Computed values

We ran LDA (VWN) on MgScIrCu (F-43m) and found that its density of electronic states g(E) within roughly 0.2 eV on either side of the Fermi level is 0.558 states/eV per atom and its ⟨v_F⟩ is 4.869 10⁵ m/s.
When monoclinic Mg4ZrSnO8 (magnesium zirconium tin oxide) (P2/m) is calculated with DFT (PBEsol), the formation energy per atom is -2.6 eV/atom.
When trigonal Hg3Cd3S4Se2 (P3m1) is calculated with vdW-DF3-opt2, the V/N is 27 Å3/atom.
We ran DFT-LDA on monoclinic NiGa2S4 (nickel gallium sulfide) (C2/m) (uniaxial strain ∥ [010]: -3%) and found that its net spin moment is 0.0 μ_B/atom.
We ran PET-OMat-S+D3(BJ) (machine-learned potential) on Sr2Ca2Mg2As3P (Cm) and found that its polycrystalline transverse sound velocity is 2.980 km/s and its elastic Debye temperature θ_D is 335.0 K.
We ran MACE-MPA-0 (machine-learned potential) on monoclinic BaIn2O4 (barium indium oxide) (P21/m) and found that its shear modulus (VRH average) is 36.84 GPa, its Young's modulus E in the Hill approximation is 97.22 GPa, its polycrystalline Poisson's ratio ν (Hill average) is 0.320, its polycrystalline longitudinal sound velocity is 4.712 km/s, its polycrystalline transverse sound velocity is 2.426 km/s and its elastic Debye temperature θ_D is 318.8 K.
In the lab, BeO (bromellite, P63mc) shows a highest zone-centre phonon of 1097 cm⁻¹ (Raman). We ran DFT (PBEsol) on zinc-blende BeO (remark: without LO-TO splitting) and found that its highest phonon wavenumber at q = 0 (without LO–TO splitting) is 724 cm-1.
We ran DFT (PBEsol) on tetragonal TaCs2SBr5 (I4mm) and found that its V/N is 33 Å3/atom.
When trigonal AlSiCN (P3m1) (-1.5% (11-20) biaxial strain) is calculated with DFT (PBEsol), the theoretical min. direct gap is 4.213 eV.
When monoclinic Y2GaBP4 (Pm) (cell parameters taken from GaIn2BP4) is calculated with DFT (PBEsol) (remark: doubtful: this method may have relaxed the cell to another structure than the given one), the lowest q = 0 optical phonon frequency ν_opt (minus sign if imaginary) is 43.53 cm-1.
We ran r2SCAN0+SOC on tetragonal Ag2BeGeS4 (I-4) (shear strain of +2.25% between the [110] and [001] directions) and found that its theoretical VBM–CBM gap is 3.6 eV.
When LiNiH3 (Pm-3m) is calculated with r2SCAN meta-GGA, the formation energy per atom is -0.3 eV/atom.
When LaBi2 (Pnma) is calculated with DFT (PBEsol), the lowest q = 0 optical phonon frequency ν_opt (minus sign if imaginary) is 39.24 cm-1.
We ran r2SCAN+D3(BJ) on rocksaline MoMgN2 (+4.5% (10-10) biaxial strain) and found that its lowest q = 0 optical phonon frequency ν_opt (minus sign if imaginary) is 99.63 cm-1, its mean electronic dielectric constant ε_∞ is 11.36 and its polarization-averaged long-wavelength refractive index is 3.370.
We ran DFT (PBEsol) on tetragonal intermetallic MgSc2Pd3 (P4/mmm) (uniaxial strain ∥ [110]: +3.6%) and found that its V/N is 17 Å3/atom.
When monoclinic ordered CdSe0.25Te0.75 (Pm) (-0.5% (001) biaxial strain) is calculated with r2SCAN meta-GGA, the lowest q = 0 optical phonon frequency ν_opt (minus sign if imaginary) is 27.60 cm-1.
We ran HSE06 hybrid DFT on monoclinic Sn2ZrF8 (tin zirconium fluoride) (C2/m) (-1.2% (001) biaxial strain) and found that its theoretical VBM–CBM gap is 4.9 eV.
When CuCrO2 (Cmcm) is calculated with DFT (PBEsol), the first-shell O bond distance (max.) is 1.971 Å.
In the lab, SiO2 (P3121) shows a volume of 12.58 Å³/atom (diffraction). We ran rigid-ion Morse (force field) on SiO2 (I41/amd) (remark: doubtful: it relaxed to a cell whose proportions differ from the given one's by over 8%) and found that its V/N is 9 Å3/atom.
When tetragonal IrPtNi2Ge2 (iridium platinum nickel germanide) (P4mm) is calculated with DFT (PBEsol), the electron-phonon resistivity at 300 K is 36 uOhm cm.
When Cd2Al2O5 (Ima2) is calculated with MS1, the formation energy per atom is -2.2 eV/atom.
We ran r2SCAN meta-GGA on NaBC (P63/mmc) (-1.5% biaxial strain in the (0001) plane) and found that its V/N is 9 Å3/atom.
We ran PBEsol+D3 on cubic Mg3Te2Cl2 (I213) and found that its formation energy per atom is -1.4 eV/atom.
We ran AFQMC on monoclinic SrSnS2 (strontium tin sulfide) (Cm) and found that its cohesion energy is 4.256 eV/atom.
We ran HSE12s on Ni3PtAl4 (Pmmm) and found that its V/N is 12 Å3/atom.
When monoclinic Zn3CdSe2Te2 (Pm) is calculated with HSE06 hybrid DFT, the lowest q = 0 optical phonon frequency ν_opt (minus sign if imaginary) is 41.96 cm-1.
When rhombohedral ordered AlP0.75As0.25 (R3m) (under 8 GPa) is calculated with vdW-DF-cx, the V/N is 19 Å3/atom.
We ran r2SCAN meta-GGA on tetragonal ordered Ga0.2Al0.8Sb (I-4m2) (remark: doubtful) and found that its static ε_r is 12.
When NiAs-type SnCu (P63/mmc) is calculated with DFT-LDA, the density of electronic states g(E) within roughly 0.2 eV on either side of the Fermi level is 0.332 states/eV per atom and the ⟨v_F⟩ is 11.62 10⁵ m/s.
When rhombohedral intermetallic Sc2Co3Ga (R-3m) is calculated with CHGNet 0.3.0 (machine-learned potential), the V/N is 14 Å3/atom.
We ran r2SCAN+rVV10 on tetragonal In4GeS3 (I4/mmm) (uniaxial strain ∥ [100]: +2%) and found that its density of electronic states g(E) within roughly 0.2 eV on either side of the Fermi level is 0.246 states/eV per atom.
We ran DFT-LDA on rhombohedral MgLu2HfO6 (magnesium lutetium hafnium oxide) (R-3) and found that its bulk modulus K is 126 GPa.